GdN (Fm-3m)
functional: vdW-DF3-opt2
a-axis lattice constant: 4.955 Å
measured: a = 4.998 Å (rocksalt)